Calculated properties

According to r²SCAN+rVV10, Sn<sub>3</sub>CoPO<sub>4</sub> in R3m, no. 160 has a net magnetic moment of 0.0 μB per atom. According to r²SCAN+rVV10, K2SeBr2Cl4 in I4/m has a volume of 28 Å³ per atom. At the DFT-r2SCAN level, CuPt<sub>2</sub>Ni in P4/mmm, no. 123 shows a density of 16.00 g/cm³, an energy above competing phases of 24 meV/atom, a cohesive energy of 5.11 eV/atom and a states at Fermi level of 0.68 per eV per atom. According to DFT-r2SCAN, TaWTe4 in Pm (wavelength: 633, thickness: 10) has a least plasma energy over polarisations of 0.78 eV, a reflectance at 633 nm of 40 %, a plasmonic quality −ε1/ε2 at 633 nm of 0.00, a lightness L* of 69, a redness a* of 2 and a yellowness b* of -2. According to isotropic Eliashberg theory in PBEsol, GaTlCa<sub>2</sub> in Fm-3m, no. 225 has a superconducting temperature by isotropic Eliashberg theory of 0.7 K. According to r²SCAN+rVV10, Li3AlN2 in I-42d has a volume of 9 Å³ per atom. Measurements on Li3AlN2 (Ia-3) find a volume of 8.87 Å³/atom (diffraction). At the DFT-r2SCAN level, HfRaS<sub>3</sub> in P6<sub>3</sub>/mmc, no. 194 shows a calculated band gap of 0.6 eV. At the PBEsol, harmonic level, AlGaCa<sub>2</sub>Si<sub>2</sub> in Imm2, no. 44 shows a lowest optical phonon at Γ (negative if imaginary) by PBEsol of 72 cm⁻¹, a highest phonon at Γ without the LO shift by PBEsol of 422 cm⁻¹, a lowest phonon among the waves that double the cell (negative if imaginary) by PBEsol of 34 cm⁻¹, a most imaginary phonon (negative, or 0 if there is none) by PBEsol of 0 cm⁻¹, a top of the phonon spectrum by PBEsol of 431 cm⁻¹ and a mean phonon frequency by PBEsol of 202 cm⁻¹. According to DFT-HSE06, Na2TlSb in Fm-3m has a static dielectric constant of 239. According to rev-vdW-DF2, Zr2Te3I in P3m1 (remark: the magnetic order is undecided) has a largest atomic moment of 0.25 μB, a magnetisation of 0.03 T, a size of the spin polarisation at Fermi level of 19 % and a lead of parallel spins over the best other order of 0.0 meV per magnetic atom. At the DFT-HSE06 level, ordered Ba<sub>0.5</sub>Ca<sub>0.5</sub>S in R-3m, no. 166 shows a calculated least direct gap of 3.55 eV. At the PBEsol, of the electrons alone, at long wavelengths level, Zn<sub>3</sub>Li<sub>4</sub>Na<sub>3</sub>Cl<sub>13</sub> in P6<sub>3</sub>, no. 173 shows a refractive index of 1.638 and a birefringence of 0.016. At the r²SCAN+rVV10 level, PbCl2-type SnCl<sub>2</sub> shows a calculated Kane energy of the transition across the least direct gap of 0.49 eV. According to DFT-r2SCAN, InMgP<sub>3</sub>O<sub>9</sub> in P-6c2, no. 188 has a formation energy of -2.3 eV per atom. According to DFT-HSE06, LuAgTe<sub>2</sub> in P-42<sub>1</sub>m, no. 113 has a calculated band gap of 1.4 eV. According to r²SCAN+rVV10, Sr2Ag2Te in R-3m has a density of 5.61 g/cm³, an energy above competing phases of 71 meV/atom, a cohesive energy of 3.45 eV/atom and a states at Fermi level of 0.29 per eV per atom. At the HSE06+D3 level, NbTaO<sub>4</sub>Br<sub>2</sub> in Amm2, no. 38 shows a calculated least direct gap of 2.13 eV and a density of 6.21 g/cm³. According to DFT-r2SCAN, Ag<sub>2</sub>Sr in Imma, no. 74 has a resistivity at 300 K of a square wire 8 nm wide in r2SCAN of 22.7 μΩ cm. According to DFT-r2SCAN, RbBF<sub>4</sub> in Imm2, no. 44 has a density of 2.91 g/cm³. At the the Bethe-Salpeter equation (on r²SCAN's bands) level, RbAsF<sub>7</sub>B in R3, no. 146 (gap: G0W0) shows a binding energy of the lowest singlet exciton by the Bethe-Salpeter equation of 3.027 eV, a height of the first bright exciton above the lowest singlet of 0.000 meV, a separation of the lowest singlet from the first that isn't dark of 0.000 meV, a total oscillator strength of the first bright exciton of 1.27 per nm³, a best-polarised oscillator strength of the first bright exciton of 3.8 per nm³ and a height of the lowest singlet exciton above the lowest triplet of 2080.3 meV. According to r²SCAN+rVV10, Cd<sub>5</sub>Au<sub>2</sub>Ti<sub>2</sub> in I4/mmm, no. 139 has a density of 10.19 g/cm³, an energy above competing phases of 8 meV/atom, a cohesive energy of 2.88 eV/atom and a states at Fermi level of 0.30 per eV per atom. At the DFT-r2SCAN level, SrPo<sub>2</sub> in I4/mcm, no. 140 shows a net magnetic moment of 0.0 μB per atom. At the r²SCAN+rVV10 level, Cs2NaAsBr6 in No. 225 shows a density of 4.22 g/cm³, an energy above competing phases of 25 meV/atom and a cohesive energy of 2.87 eV/atom. According to DFT-r2SCAN, Os<sub>3</sub>Ti<sub>2</sub>Hf in P4/mmm, no. 123 has a resistivity at 300 K of a square wire 8 nm wide in r2SCAN of 26.7 μΩ cm. According to DFT (LDA), yavapaiite-type BaGeP<sub>2</sub>O<sub>8</sub> in C2/m, no. 12 has a density of 4.43 g/cm³. According to rev-vdW-DF2, PdCs<sub>2</sub>Br<sub>6</sub> in P-3m1, no. 164 has a volume of 33 Å³ per atom. According to DFT-r2SCAN, ZnICl in Pna2<sub>1</sub>, no. 33 has a formation energy of -1.0 eV per atom. According to DFT-HSE06, AcPbO<sub>2</sub>Cl in Cmcm, no. 63 has a calculated least direct gap of 4.46 eV. According to DFT-HSE06, PbBaF<sub>4</sub> in P4/mmm, no. 123 has a net magnetic moment of 0.0 μB per atom. At the linear response in PBEsol level, ZnNb<sub>5</sub>Zr<sub>2</sub> in P4/mmm, no. 123 shows an electron-phonon coupling λ of 1.00. According to DFT-r2SCAN, RuZnH2 in R-3m has a formation energy of 0.1 eV per atom. According to r²SCAN+D4, Bi<sub>3</sub>Pt<sub>2</sub>Rh in P3m1, no. 156 (spin-paired calculation) has a density of 13.32 g/cm³ and a states at Fermi level of 0.558 per eV per atom.